Formula; Symmetry; System; Theory; Result; measured
CuInTe2; I-42d; -; HSE06 with spin-orbit coupling; calculated energy band gap 0.77 eV; band gap = 0.98 eV
Zn3Al2Te6; R3; -; G0W0@r2SCAN; calculated direct–fundamental quasiparticle gap difference (G₀W₀, electron–hole interaction neglected) 0.00 eV; -
Tc2Si; Pnma; -; the RPA on the bulk modulus (on r2SCAN's orbitals); bulk modulus K calculated within the RPA 270.7 GPa; -
Ba2SeO5; Fmm2; -; r²SCAN; volume per atom 17.5 Å³ per atom; -
Mg3SiO4F2; Pnma; -; HSE; calculated energy band gap 7.25 eV; -
chalcopyrite ZnSiAs2; I-42d; -; evGW0 from r2SCAN; minimum direct band gap (evGW0) 1.98 eV; smallest direct gap = 2.13 eV (300 K, A transition, electroreflectance)
ZrTi2N; C2/m; -; r²SCAN; "crystallographic density Dx 5.41 g/cc; energy above the lowest-energy combination of other phases 82 meV per atom; atomisation energy per atom 5.99 eV per atom; density of states at the Fermi level 0.81 per eV per atom"; -
P2Cl4; P-1; -; DD-RSH-CAM; calculated energy band gap 4.82 eV; -
Na2HgTe2; Ibam; -; r2SCAN+rVV10; "crystallographic density Dx 5.47 g/cc; energy above the lowest-energy combination of other phases 16 meV per atom; atomisation energy per atom 2.31 eV per atom"; -
TiVO3; R-3; -; HSE; "largest local moment 2.09 μB; μ0M 0.00 T; magnetic energy difference ΔE = E_other − EFM (lowest-energy other order) -231 meV per magnetic atom"; -
ullmannite-type IrSbSe; -; light: sun, lifetime: 1, gap: G0W0, bands: semilocal; a photovoltaic cell's simulation (drift-diffusion, with G0W0's gap and AMSET on r2SCAN's bands); "photovoltaic efficiency η in sunlight 11.2 %; PV cell open circuit voltage under solar irradiation 0.92 V; short-circuit current per unit incident power under solar illumination 151 mA/W; J–V curve fill factor under solar irradiation 81 %"; -
HfPtAl; P-62m; (10-11) surface; r²SCAN; γ_surf 2.01 J m⁻²; -
Ba(C6H4O2N)(NO3); P-1; -; r2SCAN+rVV10; B0 27 GPa; -
KMnI3; Pnma; -; HSE; "largest local moment 4.60 μB; μ0M 0.00 T; magnetic energy difference ΔE = E_other − EFM (lowest-energy other order) -3 meV per magnetic atom"; -
Hf6NiGa2; P-62m; -; r²SCAN; volume per atom 19.2 Å³ per atom; -
Rb2TeSe4; C2/m; -; r2SCAN+rVV10; "crystallographic density Dx 4.57 g/cc; energy above the lowest-energy combination of other phases -26 meV per atom; atomisation energy per atom 2.89 eV per atom"; -
olivine-type Cd2GeO4; Pnma; (201) surface; r2SCAN+rVV10; γ_surf 1.18 J m⁻²; -
Ca2Mn3O8; C2/m; -; HSE; volume per atom 11.4 Å³ per atom; volume = 11.53 Å³/atom (diffraction)
SbAsS3; Pnma; -; r2SCAN+rVV10; enthalpy of formation -0.21 eV per atom; -
TbCuGe; P63mc; -; GGA-PBEsol; "modulus of rigidity (G) 61 GPa; E 153 GPa"; -
Bi2(TeO4)(TeO3)2; C2/c; -; HSE; calculated energy band gap 4.16 eV; -
MgInAlS4; I-4; -; r2SCAN+rVV10; "modulus of rigidity (G) 19 GPa; E 49 GPa"; -
V2WO8; Cm; -; r2SCAN+U; net spin moment 0.00 μB per atom; -
hexagonal Al4SiC4; -; -; diffusion Monte Carlo on cohesion (with LDA's fixed nodes, against r2SCAN); diffusion Monte Carlo correction to the cohesive energy -0.05 eV per atom; -